Calculated properties

Formula & Symmetry & Case & measured & Functional & Remark & Result \\
\hline
ScSr2O3F & P4/nmm & - & - & MS-PBEl & - & volume 15.7 Å³ per atom \\
AlPd6Hf & Cmmm & Cmmm order & - & mBEEF & doubtful: it includes the strain energy of another functional's geometry & energy of formation -0.84 eV per atom \\
η-AuSn4 & Ccce & +2.25% shear strain between [100] and [010] & - & DFT (PBEsol) & - & density of states within about 0.2 eV of the Fermi level 0.438 states/eV per atom; shear stress 0.013 GPa \\
Pb3SnCd2S6 & P-3m1 & - & - & DFT (PBEsol) & - & hole mass (harmonic mean over directions) 0.773 m_e \\
MgCu5Sn & P4/mmm & - & - & PET-OMat-S (machine-learned potential) & without LO-TO splitting & top optical phonon 316 cm⁻¹ \\
C17H10N5O8Te4 & P-1 & - & - & rVV10 & without LO-TO splitting & top optical phonon 3211 cm⁻¹ \\
Ni2PtMnN & P4/mmm & spins parallel & - & N12 & - & density of states within about 0.4 eV of the Fermi level 0.968 states/eV per atom; spin polarisation near the Fermi level 3.40 %; largest spin moment on one atom 2.730 μB \\
NiLa2O4 & Cmce & - & - & SOGGA & doubtful: it includes the strain energy of another functional's geometry & energy of formation -2.64 eV per atom \\
HgYCsSe3 & Cmcm & +0.75% uniaxial strain along [010] & unstrained HgYCsSe3 (Cmcm): volume 30.65 Å³/atom (153 K, diffraction) & DFT (PBEsol) & - & volume 30.7 Å³ per atom \\
Ni6Fe5Si & C2/m & - & - & HSE06 hybrid DFT & - & net moment 1.64 μB per atom \\
Ru3Ir4Co & Amm2 & - & - & MVS & - & calculated band gap 0.00 eV \\
RhFe4Cr & F-43m & - & - & DFT (PBEsol) & doubtful & energy of formation 0.03 eV per atom \\
KO & Cmce & - & - & HSE06 hybrid DFT & - & mean electron mass 1.09 electron masses \\
C5H4N2O3Te2 & P-1 & - & - & PBEsol+D3 & doubtful & mean electron mass 3.92 electron masses \\
Ag3NiCo4 & R-3m & - & - & EAM (force field) & - & bulk modulus 152 GPa \\
Sn2InCuO6 & R3 & -1.5% uniaxial strain along [0001] & - & DFT (PBEsol) & - & density of states within about 0.2 eV of the Fermi level 0.728 states/eV per atom; energy relative to the unstrained cell 1.092 meV/atom; uniaxial stress, positive in tension -1.590 GPa \\